{"formula": "V3Ta5", "sg": "P4/mmm", "xc": "r2SCAN", "volume per atom [Å^3/atom]": 16.4}
{"formula": "CoO", "sg": "No. 216", "case": "spins parallel", "xc": "r2SCAN", "remark": "doubtful", "volume per atom [Å^3/atom]": 11.7, "lab value": "CoO (Fm-3m): volume 9.71 Å³/atom (diffraction)"}
{"formula": "V10MnCuSi4", "sg": "No. 121", "case": "at 5 GPa", "xc": "PBEsol", "volume per atom [Å^3/atom]": 12.0}
{"formula": "La2MnFe3As4", "sg": "No. 115", "xc": "PBEsol", "remark": "not the ground state", "volume per atom [Å^3/atom]": 16.8}
{"formula": "CsK2F3", "sg": "No. 164", "xc": "PET-MAD-S 1.6+D3(BJ) (machine-learned potential)", "volume per atom [Å^3/atom]": 21.0}
{"formula": "S", "sg": "No. 63", "xc": "PET-OMAD-S+D3(BJ) (machine-learned potential)", "volume per atom [Å^3/atom]": 20.7, "lab value": "S (Fddd): volume 25.76 Å³/atom (298 K, diffraction)"}
{"formula": "akimotoite (MgSiO3)", "case": "+3% biaxial strain in the (11-20) plane", "xc": "rigid-ion Morse (force field)", "volume per atom [Å^3/atom]": 9.6, "lab value": "unstrained MgSiO3 (R-3): volume 8.75 Å³/atom (diffraction)"}
{"formula": "Pd8InSn2", "sg": "C2/m", "xc": "r2SCAN", "volume per atom [Å^3/atom]": 16.4}
{"formula": "Ag4CuNiSn2", "sg": "No. 6", "case": "-0.5% uniaxial strain along [100]", "xc": "PBEsol", "volume per atom [Å^3/atom]": 16.5}
{"formula": "Ni2CuSn", "sg": "No. 123", "xc": "PBEsol", "volume per atom [Å^3/atom]": 12.8, "lab value": "Ni2CuSn (Fm-3m): volume 13.05 Å³/atom (diffraction)"}
{"formula": "InBi", "sg": "No. 123", "case": "at 4 GPa", "xc": "r2SCAN", "volume per atom [Å^3/atom]": 27.6, "lab value": "InBi (P4/nmm) at ambient pressure: volume 29.88 Å³/atom (diffraction)"}
{"formula": "Zr4Au", "sg": "No. 12", "xc": "r2SCAN", "volume per atom [Å^3/atom]": 21.8}
{"formula": "YAuO2", "sg": "No. 194", "xc": "PET-OMAD-S+D3(BJ) (machine-learned potential)", "volume per atom [Å^3/atom]": 15.8}
{"formula": "Ru7Ge3Si", "sg": "No. 187", "xc": "PBEsol", "volume per atom [Å^3/atom]": 14.5}
{"formula": "Pb4H6Cl10Si4", "sg": "P-1", "xc": "LDA", "volume per atom [Å^3/atom]": 22.6}
{"formula": "C17H10FN3O2", "sg": "P-1", "case": "at 1.5 GPa", "xc": "HSE06+D3(BJ)", "volume per atom [Å^3/atom]": 9.0, "lab value": "C17H10FN3O2 (P-1) at ambient pressure: volume 10.26 Å³/atom (293 K, diffraction)"}
{"formula": "Mg2Al", "sg": "P21/m", "xc": "OFR2", "volume per atom [Å^3/atom]": 20.1}
{"formula": "Bi2Si3O9", "sg": "No. 176", "xc": "r2SCAN", "volume per atom [Å^3/atom]": 13.8}
{"formula": "beta-Mn2V2O7", "sg": "C2/m", "xc": "GAM", "volume per atom [Å^3/atom]": 13.6, "lab value": "volume 12.85 Å³/atom (diffraction)"}
{"formula": "Ba2NiP2", "sg": "I4/mmm", "case": "at 2 GPa", "xc": "PBEsol", "volume per atom [Å^3/atom]": 28.4}
{"formula": "MnF6", "sg": "No. 148", "xc": "rVV10", "volume per atom [Å^3/atom]": 12.0}
{"formula": "6R-TaS2", "sg": "No. 160", "xc": "rev-vdW-DF2", "volume per atom [Å^3/atom]": 19.0, "lab value": "TaS2 (Fmm2): volume 35.06 Å³/atom (diffraction)"}
{"formula": "inverse Heusler Ti2FeGa", "case": "+2.4% uniaxial strain along [111]", "xc": "TM", "volume per atom [Å^3/atom]": 13.8}
{"formula": "Y2TiMoCSi2", "sg": "No. 8", "xc": "r2SCAN", "volume per atom [Å^3/atom]": 17.9}
{"formula": "HfGe3", "sg": "Cmcm", "xc": "PBEsol", "volume per atom [Å^3/atom]": 17.7}
{"formula": "Cs2Rb2KCuSb2", "sg": "No. 166", "case": "-1% biaxial strain in the (10-10) plane", "xc": "HSE06", "volume per atom [Å^3/atom]": 41.3}
{"formula": "LiHoO2", "sg": "No. 166", "xc": "PBEsol", "volume per atom [Å^3/atom]": 11.8}
{"formula": "Rb3K2LiAs2", "sg": "R-3m", "xc": "r2SCAN", "volume per atom [Å^3/atom]": 34.2}
{"formula": "Zr3TaNb8", "sg": "No. 160", "case": "-0.5% biaxial strain in the (10-10) plane", "xc": "PBEsol", "volume per atom [Å^3/atom]": 19.1}
{"formula": "AgFeSnSe4", "sg": "No. 74", "xc": "PBEsol", "volume per atom [Å^3/atom]": 22.0}
{"formula": "SrMoWS6", "sg": "No. 12", "xc": "HSE06", "volume per atom [Å^3/atom]": 23.6}
{"formula": "ordered Zn0.25Hg0.75Te", "sg": "No. 215", "xc": "HSE06", "volume per atom [Å^3/atom]": 33.6}